First-principles data

We ran SCAN on Na2GaH5 (P4/mmm) and found that its formation energy from the elements is -0.03 eV per atom.
When PbGe3O8 (C2/m) is calculated with PBEsol, the formation energy from the elements is -1.51 eV per atom.
In the lab, MoTe2 (P21/m) shows a formation enthalpy of -84 kJ/mol (powder, 298.15 K, quoted from O'Hare and Hope). We ran MS-PBEl on MoTe2 (P63mc) (remark: doubtful: it includes the strain energy of another functional's geometry) and found that its formation energy from the elements is -0.11 eV per atom.
When Sc2Ag2Cu2CdIn (P-4m2) is calculated with r2SCAN, the formation energy from the elements is -0.27 eV per atom.
When Ga2In2Te5Se (P1) is calculated with HSE06, the formation energy from the elements is -0.46 eV per atom.
When FePb2C6P6 (P-3) is calculated with mBEEF (remark: doubtful: it includes the strain energy of another functional's geometry), the formation energy from the elements is 1.01 eV per atom.
We ran WC on CdHg3Zn3Se7 (R3m) (remark: doubtful: it includes the strain energy of another functional's geometry) and found that its formation energy from the elements is -0.42 eV per atom.
When Pb3MgS4 (Pmm2) is calculated with PET-OMat-S (machine-learned potential), the formation energy from the elements is -0.71 eV per atom.
When Hf2IrRhPd2Ga2 (P-4m2) is calculated with TPSS (remark: doubtful: it includes the strain energy of another functional's geometry), the formation energy from the elements is -0.79 eV per atom.
We ran PET-OMAD-S (machine-learned potential) on MgAg2SiTeSe3 (Cm) (Cm-type order, 50% pairs of dissimilar atoms) and found that its formation energy from the elements is -0.32 eV per atom.
We ran PBEsol on NaCrSe2 (R-3m) and found that its formation energy from the elements is -0.77 eV per atom.
We ran AM05 on Zr3Fe2Cu (Cmmm) (remark: doubtful: it includes the strain energy of another functional's geometry) and found that its formation energy from the elements is -0.16 eV per atom.
We ran PBEsol on TaNbV2C3 (R3m) and found that its formation energy from the elements is -0.53 eV per atom.
We ran mBEEF on YAlB2O6 (R-3) and found that its formation energy from the elements is -3.21 eV per atom.
We ran HSE06 on MnNi8Cu2 (C2/m) (remark: doubtful: it includes the strain energy of another functional's geometry) and found that its formation energy from the elements is -0.07 eV per atom.
We ran MACE-MPA-0 (machine-learned potential) on TiCu4Cd (F-43m) and found that its formation energy from the elements is -0.03 eV per atom.
We ran PBEsol on Sc8SnPb3N2 (Amm2) and found that its formation energy from the elements is -1.03 eV per atom.
As measured, Ag3AsO4 (P-43n) has a formation enthalpy of -634 kJ/mol, or -0.8214 eV/atom (powder, 298 K, tabulated standard enthalpy). When Ag3AsO4 (P-43n) is calculated with r2SCAN, the formation energy from the elements is -0.77 eV per atom.
We ran PET-MAD-S 1.6 (machine-learned potential) on La4Pd3Rh (Cm) (Cc atomic arrangement) and found that its formation energy from the elements is -0.85 eV per atom.
When EuCuAs (I41md) is calculated with PBEsol, the formation energy from the elements is -0.87 eV per atom.
When HgZnSSe (R3m) is calculated with PBEsol, the formation energy from the elements is -0.41 eV per atom.
When MgVGaO4 (Imma) is calculated with PBEsol, the formation energy from the elements is -2.36 eV per atom.
When AlGaTe2 (Cm) is calculated with PET-OMAD-S+D3(BJ) (machine-learned potential), the formation energy from the elements is -0.25 eV per atom.
We ran SevenNet-l3i5+D3(BJ) (machine-learned potential) on LiAlTiSe4 (I-4) and found that its formation energy from the elements is -0.95 eV per atom.
We ran r2SCAN on Hf3Pt2NiSi3 (P3m1) and found that its formation energy from the elements is -1.02 eV per atom.
When Rh2AuGe (Fm-3m) is calculated with PBEsol+SOC, the formation energy from the elements is -0.16 eV per atom.
When Ba3IrO6 (Fm-3m) is calculated with r2SCAN, the formation energy from the elements is -2.20 eV per atom.
When GaSeTe (P1) is calculated with rev-vdW-DF2, the formation energy from the elements is -0.26 eV per atom.
When Nb4CrCuB4 (P4/m) is calculated with HSE06, the formation energy from the elements is -0.60 eV per atom.
We ran GAM on Na2H4InO4I (P4/nmm) and found that its formation energy from the elements is -1.21 eV per atom.
We ran HSE06 on Hf2Al2NbN5 (R-3m) and found that its formation energy from the elements is -1.34 eV per atom.
When NiCr2S4 (Fd-3m) is calculated with PBEsol (remark: doubtful), the formation energy from the elements is -0.68 eV per atom.